Simulation summary

compound & space group & case & method & remark & result & experiment \\
\hline
monoclinic InGa$_{3}$O$_{6}$ & Cm, no. 8 & at 5 GPa & GFN1-xTB (tight binding) & - & cell volume per atom 11.4 Å3/atom & - \\
LiNbO3-type TiMgO$_{3}$ & R3c, no. 161 & - & DFT (PBEsol) & - & C$_{13}$ 97.66 GPa; C$_{33}$ 265.1 GPa; C$_{44}$ 73.13 GPa; Poisson's ratio (Voigt–Reuss–Hill average) 0.289; polycrystalline P-wave velocity 8.483 km/s; transverse elastic wave velocity in the polycrystal 4.622 km/s & TiMgO3 (ilmenite structure, R-3): longitudinal speed of sound = 8.38 km/s (polycrystal), transverse speed of sound = 4.49 km/s (polycrystal) \\
eta2-CuAl & - & started as P-1 & DFT (PBEsol) & - & minimum pair distance r$_{min}$ around Cu sites 2.377 Å & - \\
rhombohedral NbLiTeO$_{6}$ & R3, no. 146 & - & DFT (PBEsol) & doubtful: it includes the strain energy of another functional's geometry & ΔH$_{f}$ -1.92 eV/atom & - \\
hexagonal CoTiSi & P-62m, no. 189 & -3% biaxial strain in the (0001) plane & PET-OMat-S (machine-learned potential) & - & energy relative to the unstrained structure 20.31 meV/atom; avg. in-plane stress (+ = tension) -8.938 GPa & - \\
tetragonal NiCoFe & I4mm, no. 107 & - & WC & - & DOS within ~0.2 eV of E$_{F}$ 1.136 states/eV per atom; average Fermi velocity 2.642 10⁵ m/s; spin polarization around the Fermi energy -64.21 %; highest spin magnetic moment among all atomic sites 2.464 Bohr magnetons & - \\
cubic PbIr$_{3}$ & Pm-3m, no. 221 & - & DFT-LDA & - & DOS within ~0.2 eV of E$_{F}$ 1.395 states/eV per atom & - \\
InAlP2 & R3m & - & r2SCAN+rVV10 & - & m$_{h}$* (harmonic average over directions) 0.295 m_e & - \\
orthorhombic AlRe$_{2}$B$_{2}$ & Cmmm, no. 65 & - & DFT (PBEsol) & - & cell volume per atom 10.5 Å3/atom & - \\
CoZnOTe & R3m & +1% biaxial strain in the (0001) plane & optB86b-vdW & - & DOS within ~0.2 eV of E$_{F}$ 0.513 states/eV per atom; average Fermi velocity 2.356 10⁵ m/s & - \\
tetragonal CoMoZrSi$_{2}$ & I-4m2, no. 119 & +0.5% biaxial strain in the (001) plane & DFT (PBEsol) & - & DOS within ~0.2 eV of E$_{F}$ 1.005 states/eV per atom; spin polarization around the Fermi energy -26.68 %; highest spin magnetic moment among all atomic sites 0.689 Bohr magnetons; energy relative to the unstrained structure 0.494 meV/atom; avg. in-plane stress (+ = tension) 0.947 GPa & - \\
HfSSe & - & sheet, +1% biaxial strain in its plane & HSE06@PBE & - & calculated lowest direct bandgap 2.613 eV & - \\
orthorhombic ZnMgGeO$_{4}$ & Imma, no. 74 & - & DFT (PBE) & doubtful: it includes the strain energy of another functional's geometry & ΔH$_{f}$ -1.83 eV/atom & - \\
Mo6PtSi & Pm-3 & - & DFT (PBE) & doubtful: it includes the strain energy of another functional's geometry & ΔH$_{f}$ -0.21 eV/atom & - \\
Ta6NbC7 & R-3m & at 3 GPa & DFT (PBEsol) & - & relative volume change -0.860 % & - \\
rhombohedral PbSi$_{7}$C$_{8}$ & R3m, no. 160 & +1% biaxial strain in the (0001) plane, other dimensions held & DFT (PBEsol) & - & avg. NN distance r$_{NN}$ 1.901 Å; shortest Pb nearest-neighbour distance 2.120 Å; longest center-to-vertex distance in the Pb coordination polyhedron 2.292 Å & - \\
Ba3SrBi2 & Immm & +0.75% biaxial strain in the (010) plane & PET-OMat-S (machine-learned potential) & - & cell volume per atom 45.8 Å3/atom & - \\
rhombohedral NbTaC$_{2}$ & R-3m, no. 166 & -1% biaxial strain in the (0001) plane & DFT-LDA & doubtful & energy relative to the unstrained structure 4.388 meV/atom & - \\
orthorhombic TiF$_{2}$Cl$_{2}$ & Cmmm, no. 65 & -1% biaxial strain in the (010) plane & rev-vdW-DF2 & - & cell volume per atom 22.3 Å3/atom & - \\
monoclinic NiPtTi$_{2}$Si$_{4}$ & Pm, no. 6 & -1.6% biaxial strain in the (001) plane & DFT (PBE) & - & a-axis length 5.330 Å; lattice parameter b 3.607 Å; unit-cell parameter c 6.119 Å; crystal density 6.519 g/cm3; avg. NN distance r$_{NN}$ 2.405 Å; shortest Si nearest-neighbour distance 2.290 Å & - \\
Ti2InN & P63/mmc & - & SevenNet-l3i5 (machine-learned potential) & - & cell volume per atom 14.6 Å3/atom & - \\
orthorhombic VFeO$_{4}$ & Cmmm, no. 65 & - & PET-OMat-S (machine-learned potential) & - & cell volume per atom 10.5 Å3/atom & VFeO4 (Cmcm): volume = 11.86 Å³/atom (diffraction) \\
orthorhombic CuTlO & Cmcm, no. 63 & - & DFT (PBEsol) & doubtful: the gap is so narrow that the bands may be inverted & m$_{h}$* (harmonic average over directions) 0.552 m_e & - \\
NaSb & P63/mmc & started as NiAs type & DFT (PBE) & doubtful & average Fermi velocity 3.328 10⁵ m/s & - \\